GGA-PBEsol gives ordered ZnS0.25Se0.75 in #121 (ε_[001] = -1%, uniaxial) (remark: without LO-TO splitting) a highest zone-center phonon of 299 cm⁻¹.

GGA-PBEsol gives SrCu3O4 in #65 (ε_[010] = -0.5%, uniaxial) (remark: doubtful; without LO-TO splitting) a highest zone-center phonon of 554 cm⁻¹.

GGA-PBEsol gives BaScCu2Ge2 in #164 an elastic constant C33 of 116.8 GPa, an elastic constant C44 of 36.92 GPa, a Drude plasma energy (mean over directions) of 3.227 eV, a Drude plasma energy (in the basal plane) of 3.519 eV, a Drude plasma energy (along c) of 2.545 eV and a resistivity times mean free path, ρλ (mean over directions) of 23.67 10⁻¹⁶ Ω m².

TM gives CoO in R3m a volume of 11.3 Å³ per atom. Measurements on CoO (Fm-3m) find a volume of 9.71 Å³/atom (diffraction).

PET-MAD-S 1.6 (machine-learned potential) predicts that Sn2Pb3Si3 in Cmm2 has a formation energy of 0.29 eV per atom.

PET-MAD-S 1.6 (machine-learned potential) predicts that Al2SiS in #122 (ε_[100] = +2%, uniaxial) has a mean lattice thermal conductivity at 300 K of 24.79 W/(m K), a lattice thermal conductivity across the c axis at 300 K of 25.47 W/(m K), a lattice thermal conductivity along the c axis at 300 K of 23.43 W/(m K) and a mean lattice thermal conductivity at 300 K with a single isotope of each element of 24.98 W/(m K).

r²SCAN predicts that K3HCl2 in #164 has a density of 1.830 g/cm³, a mean distance to the nearest neighbour of 3.032 Å, a lattice constant a of 4.319 Å, a lattice constant c of 10.63 Å and a mean distance from the K site to its 6 nearest neighbours of 3.061 Å.

LDA predicts that Cs2SnClBr5 in I4mm (on the lattice of Cs2GeClBr5) has a theoretical band gap of 0.88 eV.